tetragonal CN2NbZr2 (#107) was studied in DFT (PBEsol), where its volume per atom equals 12 Å3/atom. 9R-ZnS (R3m) was studied in DFT (PBEsol), where its volume per atom equals 19 Å3/atom. When ZnS (8-layer polytype, P63mc) is measured, the volume is 19.71 Å³/atom (diffraction). Within DFT (r2SCAN), InAl2PAs2 (I-4m2) is found to have a volume per atom of 24 Å3/atom. tetragonal KNa2RbS2 (#99) was studied in AM05, where its volume per atom equals 27 Å3/atom. orthorhombic O4SiTi (#30) was studied in SevenNet-0+D3(BJ) (machine-learned potential), where its volume per atom equals 9 Å3/atom. Within DFT (PBEsol), monoclinic NbSe4Y (#15) is found to have a volume per atom of 24 Å3/atom. Within hybrid DFT (HSE06), cubic AgMo6Pt (#200) is found to have a volume per atom of 15 Å3/atom. Within r2SCAN+SOC, tetragonal Cu3Mo3Pt2 (#115) is found to have a volume per atom of 14 Å3/atom. Cu3Ni3Sn2 (Fmmm) was studied in DFT (PBEsol), where its volume per atom equals 13 Å3/atom. tetragonal MgRh2W (#123) (+4.5% (100) biaxial strain) was studied in WC, where its volume per atom equals 16 Å3/atom. Within PET-OMat-S (machine-learned potential), cubic AlCo (#198) is found to have a volume per atom of 12 Å3/atom. Within r2SCAN+rVV10, Ca2Co4B4ON (Cmmm) (-1.2% uniaxial strain along [100]) is found to have a volume per atom of 10 Å3/atom.